First-principles data

DFT-PBEsol run on GeO2 (space group C2/m), +1% strain applied along the [001] axis finished: atomic volume = 22 Å³ per atom [lab value: unstrained GeO2 (P42/mnm): volume = 9.26 Å³/atom (diffraction)]